First-principles data

AM05 predicts that TaNbPt2 (C2/m) (remark: doubtful: it includes the strain energy of another functional's geometry) has an energy of mixing from NbPt and TaPt in the Pmma structure of -3.845 meV/atom.
HSE gives Na3SrCa2AsSb2 (Amm2) a calculated band gap of 1.76 eV.
r²SCAN gives K2CdThTe2S2 (P2/m) a mean electronic relative permittivity of 5.276 and a long-wavelength refractive index (mean over directions) of 2.297.
r2SCAN+D4 gives GaSiO3 (P-31m) (+2.25% shear strain between [0001] and [11-20]) (remark: without LO-TO splitting) a top optical phonon of 836 cm-1.
GGA-PBEsol predicts that InGa2 (I4/mmm) has a volume of 20.4 Å³/atom.
r²SCAN predicts that AuSnBi (P3m1) has a density of states within about 0.2 eV of the Fermi level of 0.453 states/eV per atom and a mean Fermi velocity of 10.88 10⁵ m/s.
rVV10 predicts that LiSe5S3 (P1) has a bulk modulus of 26 GPa.
PET-OMAD-S (machine-learned potential) gives CdInPS (R3m) (-2.4% uniaxial strain along [0001]) an energy relative to the unstrained cell of 3.941 meV/atom and a uniaxial stress, positive in tension of -2.077 GPa.
DFT-LDA predicts that CaAuBi (P6_3mc) (on the lattice of CaAuSb) has a calculated band gap of 0.00 eV.
GGA-PBEsol predicts that Ta3MoW2B6 (C2) has a volume of 10.6 Å³/atom.
GGA-PBEsol predicts that chalcopyrite lithium gallium selenide has a mean electronic relative permittivity of 5.999, a long-wavelength refractive index (mean over directions) of 2.449 and a birefringence (extraordinary less ordinary index) of 0.097.
MEAM (force field) predicts that MoPt2 (Immm) (-2% uniaxial strain along [010]) has an energy relative to the unstrained cell of 3.548 meV/atom and a uniaxial stress, positive in tension of -3.796 GPa.
HSE gives Nb2Cr3Mo (R-3m) (+0.5% biaxial strain in the (0001) plane) a lowest optical phonon at the zone centre (negative if imaginary) of 163.8 cm⁻¹.
r²SCAN predicts that Al3PSb2 (P3m1) (+1.6% uniaxial strain along [0001]) (remark: without LO-TO splitting) has a top optical phonon of 428 cm-1.
CHGNet 0.3.0+D3(BJ) (machine-learned potential) gives 3R-MoSe2 (R3m) (-3% uniaxial strain along [11-20]) a lowest optical phonon at the zone centre (negative if imaginary) of 116.4 cm⁻¹.
HSE06+D3(BJ) predicts that 2H-NbSe2 (P63/mmc) (remark: without LO-TO splitting) has a top optical phonon of 326 cm-1.
r²SCAN gives MoPdGeSi (Pmn21) a density of 8.264 g/cm³, a mean distance to the nearest neighbour of 2.531 Å, a lattice constant a of 2.971 Å, a lattice constant b of 6.069 Å, a lattice constant c of 6.755 Å and a mean distance from the Mo site to its 10 nearest neighbours of 2.743 Å.
HSE predicts that Sr4ZnCdBi4 (Cm) (+1.2% biaxial strain in the (001) plane) has a calculated smallest direct gap of 0.405 eV.
r2SCAN+rVV10 gives D019 Ti3In (P63/mmc) a density of states within about 0.2 eV of the Fermi level of 0.862 states/eV per atom.
r2SCAN+D4 predicts that K3NaAg2Te3 (Amm2) has a hole mass (harmonic mean over directions) of 0.281 m_e.
GGA-PBEsol gives FeCd2Ag (P4/mmm) a lattice constant a of 2.867 Å, a lattice constant c of 8.090 Å, a density of 9.700 g/cm³, a mean distance to the nearest neighbour of 2.800 Å, a shortest distance from Ag to its first shell of neighbours of 2.867 Å and a longest distance from Ag to its first shell of neighbours of 2.953 Å.
GGA-PBEsol gives Mg3HgO4 (Pmm2) a volume of 12.7 Å³/atom.
r²SCAN predicts that germanium diselenide (Pa-3) has a lowest optical phonon at the zone centre (negative if imaginary) of -66.33 cm⁻¹.
GGA-PBEsol predicts that ScS (P63/mmc) has a volume of 17.4 Å³/atom. Experiment gives ScS (Fm-3m) a volume of 17.23 Å³/atom (diffraction).
GGA-PBEsol predicts that Ta2W3Ge (R-3m) has a lowest optical phonon at the zone centre (negative if imaginary) of 102.6 cm⁻¹, a resistivity from phonons at 300 K (in the basal plane) of 22.61 μΩ cm, a resistivity from phonons at 300 K (along c) of 19.92 μΩ cm, an electron-phonon coupling constant λ of 0.181 and an electrons' mean free path at 300 K of 12.93 nm.
r²SCAN gives SrPt2As2 (I4/mmm) an energy of formation of -0.81 eV/atom.
r²SCAN gives Ni3In (P6_3/mmc) (+1.5% biaxial strain in the (11-20) plane) a net moment of 0.22 μB/atom.
GGA-PBEsol gives Sr2Ca2SbBiO (I4mm) (-2% uniaxial strain along [001]) an energy relative to the unstrained cell of 2.707 meV/atom and a uniaxial stress, positive in tension of -1.630 GPa.
HSE gives Cd3Pb2STe4 (R3m) (on the lattice of Cd3Hg2STe4) a calculated band gap of 1.00 eV.
GGA-PBEsol predicts that Mn3Co5RuBi3 (Imm2) has a density of states within about 0.4 eV of the Fermi level of 0.581 states/eV per atom, a spin polarisation near the Fermi level of 8.65 %, a highest zone-centre vibration of the computed cell of 227.5 cm⁻¹, a largest spin moment on one atom of 3.511 μB and an energy of mixing from MnRu2Bi and MnCo2Bi in the Fm-3m structure of 13.77 meV/atom.
r²SCAN gives SnGe (C2/m) (at 2 GPa) a lattice constant a of 14.14 Å, a lattice constant b of 4.286 Å, a lattice constant c of 7.435 Å, a density of 5.722 g/cm³ and a mean distance to the nearest neighbour of 2.534 Å.
r²SCAN predicts that TaCr2 (Fd-3m) (-2% uniaxial strain along [111]) (remark: without LO-TO splitting) has a top optical phonon of 421 cm-1.